- Mg3SnSeTe3 (space group R3m): DFT (r2SCAN) formation energy from the elements -0.9 eV/atom
- TiC (space group P6_3/mmc), under 2 GPa pressure: GFN1-xTB (tight binding) V/N 10 Å³ per atom [expt.: TiC (Fm-3m) at ambient pressure: volume = 10.13 Å³/atom (diffraction)]